monoclinic C7H6As2 [P2_1, no. 4] / r2SCAN+D3(BJ) / V/N: 12.0 Å^3/atom
InAlS3 [R3c], +1% biaxial strain in the (0001) plane / HSE06@PBE / computed bandgap energy: 2.51 eV
orthorhombic AgNCO [Cmcm, no. 63], under 6 GPa / HSE06+D3 / V/N: 12.9 Å^3/atom
triclinic MgGa2Se3Te [P1, no. 1], P1 chemical order, 42% hetero-pairs / PBEsol / formation enthalpy: -0.67 eV/atom
TiWCu2Rh2 [Imm2] / PET-OMat-S (machine-learned potential) / formation enthalpy: -0.03 eV/atom
hexagonal CrMoPt6 [P-6m2, no. 187] / r2SCAN / a-axis length: 5.516 angstrom / unit-cell parameter c: 4.580 angstrom / mass density: 18.14 g/cm^3
Cr4ZrSe8 [P-3m1], +0.75% biaxial strain in the (0001) plane / OFR2 / density of states N(E) averaged over approximately E_F ± 0.4 eV: 0.351 states/eV per atom / spin polarization P close to the Fermi level: 58.68 % / maximum site-projected spin moment: 2.897 μ_B
monoclinic TaTi3Al8 [Cm, no. 8] / r2SCAN / computed bandgap energy: 0.00 eV
K2NiF4-type Ca2SiO4 [I4/mmm], at 4 GPa / HSE06 / relative change in volume ΔV/V_0: -2.200 %
monoclinic TaNb3As4 [P2_1/m, no. 11], under 3 GPa / r2SCAN / V/N: 17.9 Å^3/atom
tetragonal SrPdZnAs2 [I-4m2, no. 119] / PET-MAD-S 1.6 (machine-learned potential) / elastic stiffness coefficient c44: 14.98 GPa / ν (Hill average): 0.365 / isotropic aggregate V_P: 3.779 km s⁻¹ / S-wave velocity of the polycrystalline material: 1.741 km s⁻¹ / Debye temperature Θ_D from the average sound velocity: 213.3 K
rhombohedral VS2H [R3m, no. 160], at the lattice parameters of NbS2H / PBEsol+DMFT / largest paramagnetic-state d-shell local moment at long times: 0.034 μ_B / largest equal-time local magnetic moment of any d shell: 1.745 μ_B
orthorhombic TaPt [Pmma, no. 51] / BEEF-vdW (remark: without LO-TO splitting) / top zone-centre optical mode: 170 cm-1
rhombohedral MgZn6S6Se [R3m, no. 160] / PET-OMat-S (machine-learned potential) / V/N: 21.1 Å^3/atom
cubic Zr3Ga [Pm-3m, no. 221] / revTPSS / density of states N(E) averaged over approximately E_F ± 0.2 eV: 0.700 states/eV per atom / average band velocity magnitude at E_F: 3.666 10⁵ m/s
trigonal WMoAs2Br2 [P3m1, no. 156], +1% biaxial strain parallel to (0001) / PBEsol+DMFT / largest paramagnetic-state d-shell local moment at long times: 0.000 μ_B / largest equal-time local magnetic moment of any d shell: 1.721 μ_B
tetragonal Ti4CoHg3 [P4/mmm, no. 123], at the lattice parameters of Ti4CoZn3 / PET-OMat-S (machine-learned potential) / G_Hill: 15.87 GPa / Hill-averaged Young's modulus: 46.55 GPa / elastic stiffness coefficient c11: 266.4 GPa / elastic stiffness coefficient c12: 202.4 GPa / elastic stiffness coefficient c13: 233.2 GPa / elastic stiffness coefficient c33: 247.6 GPa
tetragonal Cs3Au2I [P4/mmm, no. 123] / LDA (remark: without LO-TO splitting) / top zone-centre optical mode: 95 cm-1
L10 CoPt, +4.5% biaxial strain parallel to (001) / PBEsol / direction-averaged in-plane stress σ_ip (positive for tension): 11.96 GPa
GeSe2 [Fdd2] / r2SCAN0 / computed bandgap energy: 3.44 eV [experiment: GeSe2 (amorphous): optical gap = 2.18 eV (298 K, Tauc gap)]
beta-Li3TaO4 [C2/c] / PBEsol / CBM effective mass: 1.49 m_0
orthorhombic BaYAgSe3 [Cmcm, no. 63], +1% biaxial strain parallel to (001) / HSE06 / computed bandgap energy: 2.17 eV
Cd4Pd2GaAl [P-6m2], +1.2% biaxial strain in the (0001) plane / HSE06 / density of states N(E) averaged over approximately E_F ± 0.2 eV: 0.197 states/eV per atom
trigonal MgZn2O3 [P3m1, no. 156], uniaxial strain ε = +2.4% along [11-20] / r2SCAN / V/N: 11.9 Å^3/atom
orthorhombic HfO2 [Pca2_1, no. 29], uniaxial strain ε = -0.75% along [001] / r2SCAN / V/N: 11.1 Å^3/atom [experiment: unstrained HfO2 (P21/c): volume = 11.53 Å³/atom (diffraction)]
tetragonal MnNi6Ga [P4/mmm, no. 123], uniaxial strain ε = -2.4% along [001] / r2SCAN+SOC / total magnetic moment per atom: 0.78 μB/atom
trigonal RbLiGeF6 [P312, no. 149] / rSCAN (remark: doubtful) / hole conductivity effective mass (directional harmonic mean): 8.926 m_0
MnCr6Al6 [Immm] / PET-OMat-S (machine-learned potential) / formation enthalpy: 0.05 eV/atom
monoclinic Sc6TeSe4 [C2/m, no. 12] / PBEsol / density of states N(E) averaged over approximately E_F ± 0.4 eV: 0.645 states/eV per atom / G_Hill: 37.75 GPa / Hill-averaged Young's modulus: 97.32 GPa / ν (Hill average): 0.289 / isotropic aggregate V_P: 5.024 km s⁻¹ / S-wave velocity of the polycrystalline material: 2.737 km s⁻¹
monoclinic Ag2MgS2 [P2_1/c, no. 14] / PBEsol / V/N: 19.2 Å^3/atom
rhombohedral CdGd3O [R-3m, no. 166] / PBEsol / maximum site-projected spin moment: 6.947 μ_B
ScP [Pm-3m] / PBEsol / formation enthalpy: -1.02 eV/atom [experiment: ScP (Fm-3m): formation enthalpy = -343 kJ/mol (298 K, Knudsen effusion at 1767-2209 K)]